r²SCAN run on Mg5Se2Te3 (space group Cm) finished: mean distance from the Mg site to its 4 nearest neighbours = 2.709 Å
PBEsol run on HfSi2O6 (space group C2) finished: hole mass (harmonic mean over directions) = 3.711 m_e
r²SCAN run on Föppl-structure LiO, under uniaxial strain of +1% in the [11-20] direction, other dimensions fixed finished: electron effective mass = 0.88 electron masses
PBE run on TaN (space group P63/mmc) finished: density of states within about 0.2 eV of the Fermi level = 0.261 states/eV per atom
PET-OMat-S (machine-learned potential) run on SnGe3Se4 (space group Cmmm) finished: lowest optical phonon at the zone centre (negative if imaginary) = -110.0 cm⁻¹
r²SCAN run on SnHfSr2O6 (space group P4/mmm) (remark: doubtful) finished: hole mass (harmonic mean over directions) = 1.348 m_e
LDA run on GaMnCu2Se4 (space group I-4), uniaxial strain ∥ [001]: -0.5% finished: magnetic moment = 0.50 μB per atom
SevenNet-l3i5+D3(BJ) (machine-learned potential) run on cubic AlP, (110) in-plane biaxial strain of +2.4% finished: volume = 20.8 Å³ per atom
PET-MAD-S 1.6 (machine-learned potential) run on TiNb2TaN4 (space group R3m) (remark: without LO-TO splitting) finished: highest zone-center phonon = 577 cm⁻¹
HSE03 run on cubic BaTiO3 (space group Pm-3m), +3% biaxial strain in the (001) plane, other dimensions held finished: theoretical smallest direct gap = 2.791 eV; vs lab value: unstrained BaTiO3 (Pm-3m): band gap 3.41 eV (thermal gap from high-temperature equilibrium conductivity (above 600 C), conductivity minimum vs PO2)
PET-OMat-S (machine-learned potential) run on Ta2O5 (space group Pmm2), at 10 GPa finished: volume = 12.2 Å³ per atom; vs lab value: Ta2O5 (Pmmm) at ambient pressure: volume 12.73 Å³/atom (diffraction)
PBE run on ZnLiPO4 (space group I-4), uniaxial strain ∥ [001]: -1% finished: electron effective mass = 0.54 electron masses
r²SCAN run on PaN (space group P63mc) finished: formation energy = -1.28 eV per atom
LDA run on 1T-TiSSe finished: density of states within about 0.2 eV of the Fermi level = 0.275 states/eV per atom, mean Fermi velocity = 3.951 10⁵ m/s
LDA run on wurtzite HgTe (space group P63mc), -0.75% biaxial strain in the (11-20) plane finished: lowest optical phonon at the zone centre (negative if imaginary) = 16.32 cm⁻¹
PBEsol run on GeCN2O (space group P21) finished: volume = 9.5 Å³ per atom
PBEsol run on Cs2HgSe (space group Fm-3m) finished: lattice constant a = 8.457 Å, density = 5.989 g/cm³, mean distance to the nearest neighbour = 3.662 Å
PBEsol run on Ge2Si3C3Sn2 (space group R3m), (0001) in-plane biaxial strain of +1% finished: theoretical band gap = 0.00 eV
vdW-DF-C09 run on SnMg2GeO6 (space group R3) finished: hole mass (harmonic mean over directions) = 1.886 m_e
PBEsol run on 2H-BaMnO3 (space group P63/mmc) finished: formation energy = -2.38 eV per atom
PBE run on TaLi2PO6 (space group R-3) (remark: without LO-TO splitting) finished: highest zone-center phonon = 901 cm⁻¹
HSE03 run on CuAu-ordered CuInS2 (space group P-4m2), +2% uniaxial strain along [100], other dimensions held finished: theoretical band gap = 0.85 eV; vs lab value: unstrained CuInS2 (chalcopyrite, I-42d): band gap 1.54 eV
PBEsol run on orthorhombic In2Ba2O5, uniaxial strain ∥ [100]: -1% finished: lattice constant a = 16.36 Å, lattice constant b = 6.170 Å, lattice constant c = 5.978 Å, density = 6.431 g/cm³, mean distance to the nearest neighbour = 2.209 Å, shortest distance from In to its first shell of neighbours = 2.039 Å; vs lab value: In2Ba2O5 (Ima2): a = 16.754, b = 6.105, c = 5.973 Å (diffraction, on the paper's own axes)
r2SCAN+SOC run on Li13Ge5 (space group P-3m1) finished: density of states within about 0.4 eV of the Fermi level = 0.161 states/eV per atom